Computed values

Q: What does GGA-PBE give for CdHgZn₂Se₄ (P3m1, #156) (biaxial ε_∥ = -1%, (112̄0) plane)?
A: The a is 4.197 Å, the cell parameter along the c axis is 13.80 Å, the calculated density is 5.930 g/cm³, the average nearest-neighbor distance is 2.531 Å, the shortest bond length from Hg to its first coordination sphere is 2.660 Å and the distance from mercury to the furthest atom in its first coordination sphere is 2.666 Å.

Q: What does DFT-LDA give for Ga7N2P3As2 (Cm)?
A: The average volume per atom is 17.5 Å^3/atom.

Task: estimate the r2SCAN meta-GGA result for K₄NiCo₂O₆ (C2/m, #12).
Answer: maximum spin magnetic moment on a single atom 1.690 Bohr magnetons

Q: What does PBEsol+D3(BJ) give for Al₃As₂Sb (Cm, #8) (remark: doubtful: it includes the strain energy of another functional's geometry)?
A: The formation energy from the elements is -0.22 eV per atom.

Task: estimate the GGA-PBE result for Hf₂TiMoSi₂ (P2₁/m, #11) (biaxial ε_∥ = -1.2%, (010) plane).
Answer: average DOS within approximately ±0.4 eV of the Fermi level 0.581 states/eV per atom, DOS spin polarization near E_F -10.59 %, maximum spin magnetic moment on a single atom 0.329 Bohr magnetons, elastic strain energy 3.991 meV/atom and mean in-plane stress (negative in compression) -3.050 GPa

Q: What does SevenNet-0 (machine-learned potential) give for SiGa (I-4m2)?
A: The average volume per atom is 17.4 Å^3/atom.

Task: estimate the GGA-PBE result for Pb2SnTi3O9 (P4/mmm) (at 8 GPa).
Answer: a 3.906 Å, cell parameter along the c axis 11.72 Å, calculated density 7.622 g/cm³, average nearest-neighbor distance 2.112 Å, shortest bond length from Sn to its first coordination sphere 2.745 Å and distance from tin to the furthest atom in its first coordination sphere 2.762 Å

Task: estimate the SevenNet-0 (machine-learned potential) result for Ir₂Cu (Fm3̄m, #225) (remark: without LO-TO splitting).
Answer: highest Γ-point phonon frequency 239 cm^-1

Task: estimate the PBE0@PBE result for Ba2CdO3 (C2/c) (on the lattice of Ba2ZnO3).
Answer: calculated direct band gap 4.551 eV

Q: What does r2SCAN meta-GGA give for Zn6MoWN8 (Pm) (+1.5% biaxial strain in the (010) plane) (remark: doubtful)?
A: The elastic strain energy is 4.442 meV/atom.

Q: What does rigid-ion Morse (force field) give for cubic SrSnO₃ (Pm3̄m, #221) (+1% uniaxial deformation along [111])?
A: The average volume per atom is 13.5 Å^3/atom.
Experimentally, unstrained SrSnO3 (Pnma) has a volume of 13.07 Å³/atom (diffraction).

Task: estimate the GGA-PBEsol result for GeSi₃C₄ (Pmm2, #25).
Answer: average volume per atom 10.8 Å^3/atom

Task: estimate the LDA (VWN) result for FeCl2 (R-3m) (+1.5% biaxial strain in the (0001) plane).
Answer: magnetic moment per atom 1.33 Bohr magnetons per atom
When unstrained FeCl2 (R-3m) is measured, the saturation moment per atom is 1.467 μB (single crystal, in a saturating field, 4.2 K, saturation magnetisation above the metamagnetic transition).

Q: What does PET-OMAD-S (machine-learned potential) give for ZrW₃Si₄ (Pmm2, #25) (uniaxial strain ∥ [010]: +1%, transverse dimensions constant)?
A: The elastic strain energy is 1.781 meV/atom and the σ (uniaxial, tension positive) is 3.272 GPa.

Task: estimate the DFT-LDA result for perovskite KCoF₃ (Pm3̄m, #221).
Answer: average DOS within approximately ±0.2 eV of the Fermi level 0.898 states/eV per atom, DOS spin polarization near E_F -99.92 % and maximum spin magnetic moment on a single atom 2.557 Bohr magnetons
Measurements on it find an ordered moment of 3.33 μB (powder, for Co, neutron diffraction).

Task: estimate the PW91 result for thiospinel Sc₂MnS₄ (uniaxial strain ∥ [001]: +1.6%, transverse dimensions constant).
Answer: maximum spin magnetic moment on a single atom 4.511 Bohr magnetons
As measured, unstrained Sc2MnS4 (cubic spinel, Fd-3m) has an ordered moment of 5.27 μB (single crystal, for Mn, 1.38 K, single-crystal neutron diffraction refinement).